{"formula": "CsLi3S2", "sg": "P-3m1", "case": "As substitutional on S, 1 of 12 replaced", "xc": "PBEsol", "calculated maximum gap around the Fermi energy [eV]": 1.679, "calculated HOMO-LUMO gap [eV]": 0.000}
{"formula": "GaAl4P5", "sg": "Cm", "case": "neutral Ga-on-Al antisite (site 3 of 4), 30-atom cell", "xc": "PBE0", "calculated maximum gap around the Fermi energy [eV]": 3.010, "calculated HOMO-LUMO gap [eV]": 3.010}
{"formula": "Al3PAs2", "sg": "Imm2", "case": "Sn substitutional on Al (next to 2 As and 2 P), 1 of 15 replaced", "xc": "r²SCAN", "calculated maximum gap around the Fermi energy [eV]": 1.758, "calculated HOMO-LUMO gap [eV]": 0.000}
{"formula": "HfZrSe4", "sg": "P-3m1", "case": "(0001) biaxial strain, ε_∥ = +1.5%", "xc": "HSEsol", "calculated maximum gap around the Fermi energy [eV]": 0.865, "calculated HOMO-LUMO gap [eV]": 0.865}
{"formula": "SrPbGeO4", "sg": "P2_12_12_1", "case": "N substitutional on O (site 1 of 4), 1 of 16 replaced", "xc": "HSE06", "calculated maximum gap around the Fermi energy [eV]": 1.744, "calculated HOMO-LUMO gap [eV]": 1.661, "cell spin magnetic moment [μ_B]": 1, "largest local spin magnetic moment μ_spin [μ_B]": 0.572}
{"formula": "W3MoSe7Te", "sg": "P3m1", "case": "neutral Se monovacancy (site 6 of 7), 36-atom supercell", "xc": "rev-vdW-DF2", "calculated maximum gap around the Fermi energy [eV]": 0.320, "calculated HOMO-LUMO gap [eV]": 0.105}
{"formula": "LiInO2", "sg": "P4/nmm", "case": "under +1.5% of biaxial strain in the (001) plane (on the ordered crystal's own axes)", "xc": "HSE06", "calculated maximum gap around the Fermi energy [eV]": 2.627, "calculated HOMO-LUMO gap [eV]": 2.627, "measured": "unstrained LiInO2 (tetragonal, I41/amd): band gap 4.0 eV (powder, UV-vis diffuse reflectance)"}
{"formula": "beta-InSe", "sg": "P6_3/mmc", "xc": "PBE+rVV10L", "calculated maximum gap around the Fermi energy [eV]": 0.388, "calculated HOMO-LUMO gap [eV]": 0.388, "measured": "band gap 1.34 eV (single crystal, 17 K, optical absorption edge)"}
{"formula": "GeSi5", "sg": "P-3m1", "xc": "HSE06@PBE", "calculated maximum gap around the Fermi energy [eV]": 1.132, "calculated HOMO-LUMO gap [eV]": 1.132}
{"formula": "Si3N4", "sg": "I4_1/amd", "case": "Ce substitutional on Si (6-fold site), 1 of 12 replaced", "xc": "HSEsol", "calculated maximum gap around the Fermi energy [eV]": 2.995, "calculated HOMO-LUMO gap [eV]": 2.995, "measured": "undoped Si3N4 (amorphous): band gap 5.0 eV (stoichiometric)"}
{"formula": "w-AlN", "case": "O substitutional on N, biaxial ε_∥ = +2.4% on (0001), doping level 1/24", "xc": "PBEsol", "calculated maximum gap around the Fermi energy [eV]": 3.388, "calculated HOMO-LUMO gap [eV]": 0.000, "measured": "undoped AlN (hexagonal, P63mc): band gap 6.28 eV (0 K)"}
{"formula": "GeSi2", "sg": "Cm", "case": "neutral Li at an interstitial site, 36-atom supercell", "xc": "GFN1-xTB (tight binding)", "calculated maximum gap around the Fermi energy [eV]": 0.272, "calculated HOMO-LUMO gap [eV]": 0.000}
{"formula": "K5Cl4Br", "sg": "R-3m", "case": "Sr substituting for K (site 2 of 3), 20% Sr", "xc": "PBE+D3(BJ)", "calculated maximum gap around the Fermi energy [eV]": 3.126, "calculated HOMO-LUMO gap [eV]": 0.000}
{"formula": "Ba3SrNb2O9", "sg": "P-3m1", "xc": "PBE0", "calculated maximum gap around the Fermi energy [eV]": 5.131, "calculated HOMO-LUMO gap [eV]": 5.131}
{"formula": "In2AlGaS6", "sg": "R3", "case": "neutral Ga antisite on the In site (site 1 of 2), 30-atom supercell", "xc": "HSE06@PBE", "calculated maximum gap around the Fermi energy [eV]": 1.470, "calculated HOMO-LUMO gap [eV]": 1.470}
{"formula": "Hf2ZrSi3N8", "sg": "P1", "xc": "r²SCAN", "calculated maximum gap around the Fermi energy [eV]": 3.100, "calculated HOMO-LUMO gap [eV]": 3.100}
{"formula": "LaTa3O9", "sg": "C2/m", "xc": "HSE06@PBE", "calculated maximum gap around the Fermi energy [eV]": 4.168, "calculated HOMO-LUMO gap [eV]": 4.168, "measured": "LaTa3O9 (perovskite): band gap 3.87 eV"}
{"formula": "stannite Cu2CdSnS4", "sg": "I-42m", "xc": "WC", "calculated maximum gap around the Fermi energy [eV]": 0.399, "calculated HOMO-LUMO gap [eV]": 0.018, "measured": "band gap 1.29 eV (stannite, direct)"}
{"formula": "In2Ga2SSe3", "sg": "P3m1", "case": "P substitutional on S, 1 of 4 replaced", "xc": "vdW-DF-cx", "remark": "doubtful", "calculated maximum gap around the Fermi energy [eV]": 0.333}
{"formula": "GeSi13", "sg": "R3m", "case": "P substitutional on Si (site 5 of 13), 1 of 39 replaced", "xc": "PBE", "remark": "doubtful: the k-points may have missed a band edge, or a crossing of bands", "calculated maximum gap around the Fermi energy [eV]": 0.356, "calculated HOMO-LUMO gap [eV]": 0.000}
{"formula": "GaAs", "sg": "P3m1", "xc": "HSE06@PBE", "calculated maximum gap around the Fermi energy [eV]": 1.303, "calculated HOMO-LUMO gap [eV]": 1.303, "measured": "GaAs (cubic, F-43m): band gap 1.42 eV (direct)"}
{"formula": "Cs2Nb2I3Br3", "sg": "Amm2", "xc": "r²SCAN", "calculated maximum gap around the Fermi energy [eV]": 0.886, "calculated HOMO-LUMO gap [eV]": 0.886}
{"formula": "InGa3O6", "sg": "Cm", "case": "neutral O monovacancy (site 4 of 6), 30-atom supercell", "xc": "HSE06@PBE", "calculated maximum gap around the Fermi energy [eV]": 1.358, "calculated HOMO-LUMO gap [eV]": 1.358, "measured": "(In0.25Ga0.75)2O3 (alloy): band gap 4.55 eV (film)"}
{"formula": "BN", "sg": "P-6m2", "case": "neutral B vacancy (site 1 of 2), 36-atom cell", "xc": "rev-vdW-DF2", "remark": "doubtful: the moment doesn't fit the electron count, so bands are partly filled on this k-mesh", "calculated maximum gap around the Fermi energy [eV]": 3.170, "calculated HOMO-LUMO gap [eV]": 0.000, "measured": "undoped BN (P-6m2): optical gap 6.04 eV (deep-UV cryogenic micro-photoluminescence of the exciton)"}
{"formula": "HfMoFe2Sb2", "sg": "R3m", "xc": "PBE", "calculated maximum gap around the Fermi energy [eV]": 0.418, "calculated HOMO-LUMO gap [eV]": 0.418}
{"formula": "wurtzite SiC", "case": "neutral C monovacancy, +1.5% biaxial strain in the (0001) plane, 36-atom supercell", "xc": "GFN1-xTB (tight binding)", "calculated maximum gap around the Fermi energy [eV]": 1.040, "calculated HOMO-LUMO gap [eV]": 0.163, "measured": "undoped SiC (2H, P63mc): band gap 3.3 eV"}
{"formula": "chalcopyrite MgSiN2", "xc": "PBE0", "calculated maximum gap around the Fermi energy [eV]": 5.499, "calculated HOMO-LUMO gap [eV]": 5.499, "measured": "MgSiN2 (Pna21): band gap 5.6 eV (X-ray emission and absorption)"}
{"formula": "Li2NbBiO6", "sg": "R3", "xc": "HSE06@PBE", "remark": "doubtful", "calculated maximum gap around the Fermi energy [eV]": 2.936}
{"formula": "ZnO", "sg": "I4/mmm", "case": "neutral O monovacancy, -0.8% biaxial strain in the (001) plane, 32-atom supercell", "xc": "HSE06@PBE", "calculated maximum gap around the Fermi energy [eV]": 2.229, "calculated HOMO-LUMO gap [eV]": 2.229, "measured": "undoped ZnO (phase not stated): band gap 3.2 eV (near room temperature)"}
{"formula": "SnSi3C4", "sg": "P-43m", "case": "Ga substitutional on Sn, 1 of 8 replaced", "xc": "HSE06+D3(BJ)", "calculated maximum gap around the Fermi energy [eV]": 2.110, "calculated HOMO-LUMO gap [eV]": 0.056, "largest local spin magnetic moment μ_spin [μ_B]": 0.045}
{"formula": "KSn2Cl5", "sg": "I4/mcm", "case": "In substitutional on Sn, with 25% indium", "xc": "HSE06", "calculated maximum gap around the Fermi energy [eV]": 1.632, "calculated HOMO-LUMO gap [eV]": 1.185, "cell spin magnetic moment [μ_B]": 1, "largest local spin magnetic moment μ_spin [μ_B]": 0.275}
{"formula": "SrTiO3", "sg": "R3m", "case": "Bi substitutional on Ti, 1 of 7 replaced", "xc": "BLYP", "calculated maximum gap around the Fermi energy [eV]": 1.348, "calculated HOMO-LUMO gap [eV]": 0.226, "measured": "undoped SrTiO3 (perovskite): band gap 3.2 eV (indirect, approximate)"}